Computed values

Formula & Space group & Theory & Average volume per atom [A^3/atom] & lab value \\
\hline
Ga$_{2}$Sb$_{2}$Te$_{5}$Se & P1 & PBEsol & 32 & - \\
monoclinic Ga$_{2}$S$_{3}$ & Cc & PET-MAD-S 1.6+D3(BJ) (machine-learned potential) & 21 & volume = 21.34 Å³/atom (294 K, diffraction) \\
Sr2Ni3ZnGe4 & P-4m2 & PBEsol & 17 & - \\
LiZn$_{2}$SbSe$_{4}$ & I-42m & r²SCAN & 26 & - \\